DFT results

[GW (G₀W₀@LDA)] GeSiC2 [P-4m2, no. 115]: calculated band gap = 2.37 eV
[DFT-PBEsol] Co6Pd [C2/m, no. 12], biaxially strained by -3% in the (100) plane, cell otherwise fixed (remark: doubtful): energy relative to the unstrained structure = 34.53 meV per atom
[DFT-PBEsol] Na2GeO3 [Cmc2_1, no. 36]: average volume per atom = 13.9 Å^3/atom [measured: volume 13.78 Å³/atom (diffraction)]
[LAK] Sn2Zn3O5 [Imm2, no. 44] (remark: doubtful: it includes the strain energy of another functional's geometry): formation energy per atom = -1.62 eV/atom
[DFT-PBEsol] NbRuCoAl [P4mm, no. 99], ε_[001] = +1%, uniaxial: average volume per atom = 13.6 Å^3/atom
[DFT-PBEsol] Mg6ZnS7 [R-3m], +1% uniaxial strain along [0001]: mean transverse strain ε_trans = -0.219 %
[MACE-MPA-0 (machine-learned potential)] SrTiO3 [P4mm, no. 99]: average volume per atom = 12.3 Å^3/atom [measured: SrTiO3 (Pm-3m): volume 11.91 Å³/atom (diffraction)]
[DFT-PBE] Ti [Fm-3m, no. 225]: bulk modulus K = 110 GPa [measured: Ti (P63/mmc): bulk modulus 110 GPa (commercial purity)]